Calculated properties

## rhombohedral lanthanum gallate [No. 167], chromium atom occupying a gallium lattice site, 1 out of 8
DD-RSH-CAM results
calculated maximum bandgap in the neighbourhood of the Fermi energy: 7.123 eV
calculated HOMO-LUMO gap: 7.123 eV
net μ_spin per cell: 3 μB
maximum local spin moment: 2.638 μB
experimental value: undoped LaGaO3 (orthorhombic perovskite, Pnma): band gap 4.4 eV

## Tl2HSI [No. 99]
r²SCANh results
calculated maximum bandgap in the neighbourhood of the Fermi energy: 2.168 eV
calculated HOMO-LUMO gap: 2.168 eV

## Cd2ZnSSe2 [No. 6], neutral vacancy on the cadmium sublattice (site 1 of 4), calculated in a cell of 48 atoms
HSE06 results
calculated maximum bandgap in the neighbourhood of the Fermi energy: 1.365 eV
calculated HOMO-LUMO gap: 0.056 eV
net μ_spin per cell: 1.998 μB
maximum local spin moment: 0.325 μB

## HfVSi2O7 [No. 5], neutral interstitial helium atom, calculated in a cell of 33 atoms
AK13 results
calculated maximum bandgap in the neighbourhood of the Fermi energy: 2.431 eV
calculated HOMO-LUMO gap: 2.431 eV

## Ag4TeO4S [No. 198], arsenic atom occupying an oxygen lattice site (site 2 of 2), 1 out of 16
HSE06 results
calculated maximum bandgap in the neighbourhood of the Fermi energy: 0.369 eV
calculated HOMO-LUMO gap: 0.000 eV

## SnPt2Se6, lead atom occupying a tin lattice site in a sheet, 1 out of 4
r²SCAN results
calculated maximum bandgap in the neighbourhood of the Fermi energy: 1.454 eV
calculated HOMO-LUMO gap: 1.454 eV

## BaPb2S3 [No. 164]
PBEsol results
calculated maximum bandgap in the neighbourhood of the Fermi energy: 1.093 eV
calculated HOMO-LUMO gap: 1.093 eV

## Hg3SSeTe [No. 44], neutral vacancy on the mercury sublattice (next to 2 S and 2 Se), calculated in a cell of 30 atoms
HSE06 results
calculated maximum bandgap in the neighbourhood of the Fermi energy: 0.251 eV
calculated HOMO-LUMO gap: 0.000 eV

## SnClBr [No. 62], neutral bromine-on-chlorine antisite, calculated in a cell of 24 atoms
HSE06 results
calculated maximum bandgap in the neighbourhood of the Fermi energy: 3.312 eV
calculated HOMO-LUMO gap: 3.312 eV

## TiO2-II [Pbcn], Ge substituting for Ti, 1 in 8
HISS results
calculated maximum bandgap in the neighbourhood of the Fermi energy: 4.706 eV
calculated HOMO-LUMO gap: 4.706 eV
experimental value: TiO2 (Pbcn): band gap 3.18 eV (powder, nanostructure, valence-loss EELS and UV-VIS diffuse reflectance)

## Zn4SSeTe2 [I-4], Cl substituting for Se, 1 in 4
HSE06 results
calculated maximum bandgap in the neighbourhood of the Fermi energy: 2.156 eV
calculated HOMO-LUMO gap: 0.000 eV

## α-bismuth ferrite, selenium atom occupying an iron lattice site, 1 out of 8
r²SCAN+rVV10 results
calculated maximum bandgap in the neighbourhood of the Fermi energy: 1.293 eV
calculated HOMO-LUMO gap: 0.000 eV

## B5N4P [No. 82]
r²SCAN+D3(BJ)-ATM results
calculated maximum bandgap in the neighbourhood of the Fermi energy: 3.525 eV
calculated HOMO-LUMO gap: 3.525 eV

## SrRuIrO6 [No. 149], neutral interstitial hydrogen atom, calculated in a cell of 27 atoms
HSE06 results
remark: doubtful
calculated maximum bandgap in the neighbourhood of the Fermi energy: 1.341 eV
calculated HOMO-LUMO gap: 1.341 eV
net μ_spin per cell: 4 μB
maximum local spin moment: 1.970 μB

## zircon (ZrSiO4)
HISS results
calculated maximum bandgap in the neighbourhood of the Fermi energy: 7.511 eV
calculated HOMO-LUMO gap: 7.511 eV
experimental value: band gap 6.5 eV (body-centred tetragonal, approximate experimental value)

## Mg3Pb5S8 [Amm2]
HSE06 results
calculated maximum bandgap in the neighbourhood of the Fermi energy: 1.521 eV
calculated HOMO-LUMO gap: 1.521 eV